Calculated properties

TM run on HfIr3 [Pm-3m] finished: average volume per atom = 15.1 Å³ per atom [lab value: volume = 15.23 Å³/atom (diffraction)]